First-principles data

| Crystal | Space group | Case | Method | Average volume per atom [Å3/atom] | measured |
|---|---|---|---|---|---|
| cubic SrTiO<sub>3</sub> | Pm-3m | - | DFT-PBEsol | 11.9 | volume 11.91 Å³/atom (diffraction) |
| GaAl<sub>2</sub>N<sub>3</sub> | P3m1 | +3% [0001] uniaxial strain | SevenNet-0 (machine-learned potential) | 11.2 | - |
| Na2TiWO6 | R3 | -0.5% uniaxial strain along [11-20] | DFT-PBE | 11.6 | - |
| Cs2GeF6 | Fm-3m | - | DFT-PBEsol | 19.9 | volume 20.18 Å³/atom (diffraction) |
| Y2MgSe4 | P3m1 | at 1.5 GPa | MACE-MPA-0 (machine-learned potential) | 32.5 | - |
| TlBiTe2 | R-3m | - | DFT-PBEsol | 34.4 | - |
| ZrO<sub>2</sub> | P4<sub>2</sub>/nmc | biaxial ε<sub>∥</sub> = +3.6%, (001) plane | SevenNet-l3i5 (machine-learned potential) | 12.5 | unstrained ZrO2 (P42/nmc): volume 11.16 Å³/atom (diffraction) |
| LaRu2P2 | I4/mmm | +1.2% biaxial strain in the (110) plane | CHGNet 0.3.0 (machine-learned potential) | 18.0 | - |
| ZrSi4C5 | R3m | - | PET-OMat-S (machine-learned potential) | 11.6 | - |
| LiBiSe<sub>2</sub> | P4mm | - | PET-MAD-S 1.6 (machine-learned potential) | 25.4 | - |
| ordered Na<sub>0.5</sub>Li<sub>0.5</sub>H | P4/mmm | biaxial ε<sub>∥</sub> = +2%, (001) plane | PET-OMAD-S+D3(BJ) (machine-learned potential) | 10.6 | - |
| orthorhombic AgCuAs2S2 | Pmn21, orthorhombic | - | PET-OMat-S (machine-learned potential) | 21.8 | - |